Computed values

compound, space group, system, theory, remark, result, observed
Rh (rhodium), -, at 20 GPa, DFT (PBEsol), -, elastic constant C44 264.5 GPa; Poisson's ratio (Hill average) 0.271; longitudinal speed of sound in a polycrystal 7.132 km/s; transverse speed of sound in a polycrystal 3.995 km/s; elastic Debye temperature 566.4 K, "Rh (Fm-3m) at ambient pressure: C44 = 184.1 GPa (single crystal, 300 K), longitudinal speed of sound = 6190 m/s, transverse speed of sound = 3.64 km/s (polycrystal), Debye temperature = 512 K (compiled low-temperature limit); Rh (fcc, Fm-3m) at ambient pressure: Poisson's ratio = 0.26 (293 K)"
hexagonal magnesium diboride, -, -, DFT (PBEsol), doubtful, elastic constant C44 72.02 GPa; Poisson's ratio (Hill average) 0.189, "Poisson's ratio = 0.181 (ceramic, resonant ultrasound spectroscopy)"
Ba1 Ga1 Ge1 H1, P3m1, -, PET-OMAD-S (machine-learned potential), -, elastic constant C44 36.32 GPa; Poisson's ratio (Hill average) 0.226; longitudinal speed of sound in a polycrystal 3.903 km/s; transverse speed of sound in a polycrystal 2.324 km/s; elastic Debye temperature 279.5 K, -
rock-salt ZnO, Fm-3m, -, DFT-LDA, -, elastic constant C44 89.29 GPa; Poisson's ratio (Hill average) 0.338; longitudinal speed of sound in a polycrystal 6.563 km/s; transverse speed of sound in a polycrystal 3.249 km/s; elastic Debye temperature 515.0 K, "ZnO (P63mc): longitudinal speed of sound = 6.4 km/s (300 K), transverse speed of sound = 2868 m/s, or 2.868 km/s (ceramic, conventionally sintered, extrapolated to zero porosity, ultrasonic velocity), Debye temperature = 419 K (298 K, from elastic constants, sound velocities); ZnO (hexagonal, P63mc): Poisson's ratio = 0.358 (polycrystal, 293 K)"
Ge1 S1 Se1 Sn1, R3m, -, DFT (PBEsol), -, elastic constant C44 40.27 GPa; Poisson's ratio (Hill average) 0.244; longitudinal speed of sound in a polycrystal 4.030 km/s; transverse speed of sound in a polycrystal 2.346 km/s; elastic Debye temperature 273.4 K, -
delafossite copper indium oxide, R-3m, -, BLYP, -, elastic constant C44 17.86 GPa; Poisson's ratio (Hill average) 0.356; longitudinal speed of sound in a polycrystal 5.100 km/s; transverse speed of sound in a polycrystal 2.414 km/s; elastic Debye temperature 327.5 K, -
rock-salt TiC, Fm-3m, -, DFT (PBE), -, elastic constant C44 166.6 GPa; Poisson's ratio (Hill average) 0.214; longitudinal speed of sound in a polycrystal 10.03 km/s; transverse speed of sound in a polycrystal 6.046 km/s; elastic Debye temperature 918.1 K, "C44 = 177 GPa (single crystal), Poisson's ratio = 0.19 (ceramic, 298 K, hot-pressed, pulse echo overlap), longitudinal speed of sound = 10.09 km/s (ceramic, 96% dense, pulse-echo ultrasonic), transverse speed of sound = 6.1 km/s (ceramic, 96% dense, pulse-echo ultrasonic), Debye temperature = 845 K (calorimetric)"
wurtzite InSb, P63mc, -, DFT (PBEsol), -, elastic constant C44 16.26 GPa; Poisson's ratio (Hill average) 0.298; Vickers hardness (empirical estimate) 2.996 GPa; longitudinal speed of sound in a polycrystal 3.489 km/s; transverse speed of sound in a polycrystal 1.871 km/s; elastic Debye temperature 190.8 K, "InSb (F-43m): Knoop hardness = 2.2 GPa, longitudinal speed of sound = 3.4 km/s, transverse speed of sound = 1.91 km/s (293 K); InSb (sphalerite, F-43m): Poisson's ratio = 0.27; InSb (zincblende, F-43m): Debye temperature = 200 K (0 K)"
B1 In1 N1 P1, P3m1, -, DFT-LDA, -, elastic constant C44 53.00 GPa; Poisson's ratio (Hill average) 0.263; longitudinal speed of sound in a polycrystal 6.923 km/s; transverse speed of sound in a polycrystal 3.925 km/s; elastic Debye temperature 548.1 K, -
RhAl, P63/mmc, -, PET-OMat-S (machine-learned potential), -, elastic constant C44 61.00 GPa; Poisson's ratio (Hill average) 0.321; longitudinal speed of sound in a polycrystal 5.738 km/s; transverse speed of sound in a polycrystal 2.945 km/s; elastic Debye temperature 405.3 K, -
CaZnO2, I41/amd, -, SevenNet-0 (machine-learned potential), -, elastic constant C44 40.04 GPa; Poisson's ratio (Hill average) 0.321; longitudinal speed of sound in a polycrystal 6.243 km/s; transverse speed of sound in a polycrystal 3.202 km/s; elastic Debye temperature 464.5 K, -
Cd1 Mg1 Te3 Zn1, P3m1, -, PET-OMAD-S (machine-learned potential), -, elastic constant C44 12.39 GPa; Poisson's ratio (Hill average) 0.336; longitudinal speed of sound in a polycrystal 3.418 km/s; transverse speed of sound in a polycrystal 1.697 km/s; elastic Debye temperature 178.9 K, -
Ca1 Li1, Pm-3m, -, DFT (PBE), -, "elastic constant C44 12.18 GPa; Drude plasma energy (mean over directions) 5.378 eV; resistivity times mean free path, ρλ (mean over directions) 11.11 10⁻¹⁶ Ω m²; Poisson's ratio (Hill average) 0.277; longitudinal speed of sound in a polycrystal 4.779 km/s; transverse speed of sound in a polycrystal 2.653 km/s", -
smithsonite (ZnCO3), R-3c, -, PET-OMAD-S (machine-learned potential), -, elastic constant C44 43.00 GPa; highest zone-centre vibration of the computed cell 1392 cm⁻¹; Poisson's ratio (Hill average) 0.301; longitudinal speed of sound in a polycrystal 6.765 km/s; transverse speed of sound in a polycrystal 3.607 km/s; elastic Debye temperature 569.9 K, -
rhombohedral Sb, R-3m, at 1 GPa, DFT (PBEsol), -, elastic constant C44 46.44 GPa; Poisson's ratio (Hill average) 0.250; longitudinal speed of sound in a polycrystal 3.615 km/s; transverse speed of sound in a polycrystal 2.087 km/s; elastic Debye temperature 224.1 K, "Sb (R-3m) at ambient pressure: longitudinal speed of sound = 3.14 km/s (298 K), transverse speed of sound = 1800 m/s (295 K), Debye temperature = 211 K (low-temperature value); Sb (rhombohedral, R-3m) at ambient pressure: Poisson's ratio = 0.33 (polycrystal, derived from measured elastic moduli); Sb (trigonal, R-3m) at ambient pressure: C44 = 39.6 GPa (single crystal, 298 K)"
half-Heusler TaFeSb, -, -, DFT-LDA, -, elastic constant C44 85.79 GPa; Poisson's ratio (Hill average) 0.288; longitudinal speed of sound in a polycrystal 5.315 km/s; transverse speed of sound in a polycrystal 2.902 km/s; elastic Debye temperature 378.2 K, -
Ag2 In1 Mg1, Fm-3m, -, DFT (PBEsol), -, elastic constant C44 57.00 GPa; Poisson's ratio (Hill average) 0.364, -
Li2PtIn, F-43m, -, DFT (PBEsol), -, elastic constant C44 48.64 GPa; Poisson's ratio (Hill average) 0.366, -
NaYO2 (sodium yttrium oxide), R-3m, -, PET-OMAD-S (machine-learned potential), -, elastic constant C44 26.57 GPa; Poisson's ratio (Hill average) 0.263; longitudinal speed of sound in a polycrystal 5.840 km/s; transverse speed of sound in a polycrystal 3.314 km/s; elastic Debye temperature 458.5 K, -
alpha-tin telluride, -, -, PET-OMAD-S (machine-learned potential), -, elastic constant C44 42.94 GPa; Poisson's ratio (Hill average) 0.286; longitudinal speed of sound in a polycrystal 3.308 km/s; transverse speed of sound in a polycrystal 1.811 km/s; elastic Debye temperature 191.5 K, "SnTe (Fm-3m): Poisson's ratio = 0.267 (isotropic average of measured elastic constants), longitudinal speed of sound = 3250 m/s (ultrasonic pulse echo), transverse speed of sound = 1838 m/s; SnTe (NaCl structure, Fm-3m): Debye temperature = 170.5 K (from elastic constants, from room-temperature elastic constants)"
alpha-germanium telluride, R3m, -2% biaxial strain in the (0001) plane, DFT (PBEsol), -, "elastic constant C44 47.60 GPa; energy relative to the unstrained cell 6.990 meV/atom; mean in-plane stress, positive in tension -2.168 GPa; Poisson's ratio (Hill average) 0.199; longitudinal speed of sound in a polycrystal 3.754 km/s; transverse speed of sound in a polycrystal 2.302 km/s", "unstrained GeTe (R3m): Poisson's ratio = 0.27 (resonant ultrasound spectroscopy at room temperature); unstrained GeTe (rhombohedral, R3m): longitudinal speed of sound = 3.384 km/s (ceramic, 300 K, ultrasonic flaw detector), transverse speed of sound = 1.959 km/s (ceramic, 300 K, ultrasonic flaw detector)"
Ir2CuAl, P4/mmm, -, PET-OMAD-S (machine-learned potential), -, elastic constant C44 141.1 GPa; Poisson's ratio (Hill average) 0.311; longitudinal speed of sound in a polycrystal 4.901 km/s; transverse speed of sound in a polycrystal 2.566 km/s; elastic Debye temperature 363.6 K, -
Cu1 Ni1 Sn1, I4mm, -, MACE-MPA-0 (machine-learned potential), -, elastic constant C44 47.90 GPa; Poisson's ratio (Hill average) 0.364, -
Ag1 Al3, R-3m, -, PET-OMAD-S (machine-learned potential), -, elastic constant C44 41.37 GPa; Poisson's ratio (Hill average) 0.321; longitudinal speed of sound in a polycrystal 5.301 km/s; transverse speed of sound in a polycrystal 2.722 km/s; elastic Debye temperature 358.9 K, -
Al1 C2 Nb1, R-3m, -, PET-OMat-S (machine-learned potential), -, elastic constant C44 88.33 GPa; Poisson's ratio (Hill average) 0.266; longitudinal speed of sound in a polycrystal 8.540 km/s; transverse speed of sound in a polycrystal 4.823 km/s; elastic Debye temperature 725.4 K, -
Ir (iridium), -, -, DFT (PBEsol), -, elastic constant C44 283.7 GPa; Poisson's ratio (Hill average) 0.241; longitudinal speed of sound in a polycrystal 5.617 km/s; transverse speed of sound in a polycrystal 3.281 km/s; elastic Debye temperature 448.5 K, "C44 = 256 GPa (single crystal, 300 K), Poisson's ratio = 0.26 (fcc, 293 K), longitudinal speed of sound = 5.38 km/s (298 K), transverse speed of sound = 3.29 km/s (polycrystal), Debye temperature = 420 K (calorimetric, fit of specific heat)"
Bi1 K1 Sn1, P63mc, -, PET-OMAD-S (machine-learned potential), -, elastic constant C44 12.16 GPa; Poisson's ratio (Hill average) 0.264; longitudinal speed of sound in a polycrystal 2.524 km/s; transverse speed of sound in a polycrystal 1.430 km/s; elastic Debye temperature 141.3 K, -
rutile-type silica, -, -, PET-OMAD-S (machine-learned potential), -, elastic constant C44 236.2 GPa; highest zone-centre vibration of the computed cell 911.3 cm⁻¹; Poisson's ratio (Hill average) 0.208; longitudinal speed of sound in a polycrystal 11.43 km/s; transverse speed of sound in a polycrystal 6.936 km/s; elastic Debye temperature 1147 K, "C44 = 252 GPa (stishovite (rutile structure), 298 K), Poisson's ratio = 0.217 (stishovite, 298 K, isotropic aggregate average from single-crystal elastic constants), longitudinal speed of sound = 11.92 km/s (stishovite, 300 K), transverse speed of sound = 7.16 km/s (stishovite, 300 K), Debye temperature = 1183 K (single crystal, from elastic constants, mean sound speed from measured single-crystal elastic constants)"
α-calcium, -, -, DFT (PBE), -, elastic constant C44 13.50 GPa; Poisson's ratio (Hill average) 0.302; longitudinal speed of sound in a polycrystal 4.200 km/s; transverse speed of sound in a polycrystal 2.235 km/s; elastic Debye temperature 213.5 K, "C44 = 14 GPa (single crystal), Poisson's ratio = 0.3 (polycrystal, 298 K), longitudinal speed of sound = 4.39 km/s, transverse speed of sound = 2.49 km/s, Debye temperature = 226 K (calorimetric, heat capacity Debye fit)"
ilmenite-type cadmium metagermanate, -, -, PET-OMAD-S (machine-learned potential), -, elastic constant C44 32.56 GPa; Poisson's ratio (Hill average) 0.354; longitudinal speed of sound in a polycrystal 5.861 km/s; transverse speed of sound in a polycrystal 2.786 km/s; elastic Debye temperature 415.0 K, "CdGeO3 (garnet): transverse speed of sound = 2.95 km/s (polycrystal, sample density 6.50 g/cm3); CdGeO3 (phase not stated): longitudinal speed of sound = 4.78 km/s (polycrystal, complex structure, not garnet, bulk density 5.71 g/cm3)"
beta-cristobalite-type GeO2, I-42d, -, PET-OMAD-S (machine-learned potential), -, elastic constant C44 26.03 GPa; Poisson's ratio (Hill average) 0.197; longitudinal speed of sound in a polycrystal 3.845 km/s; transverse speed of sound in a polycrystal 2.362 km/s; elastic Debye temperature 307.1 K, "GeO2 (amorphous): Poisson's ratio = 0.214 (glass), longitudinal speed of sound = 3.61 km/s (290 K), Debye temperature = 309 K (low-temperature limit); GeO2 (rutile, P42/mnm): transverse speed of sound = 4.9 km/s (298 K)"
NbP (niobium phosphide), I41md, -, DFT (PBEsol), -, elastic constant C44 110.3 GPa; Poisson's ratio (Hill average) 0.264; longitudinal speed of sound in a polycrystal 7.324 km/s; transverse speed of sound in a polycrystal 4.149 km/s; elastic Debye temperature 550.4 K, "C44 = 109 GPa (tetragonal non-centrosymmetric, single crystal, 77 K, ultrasound pulse-echo)"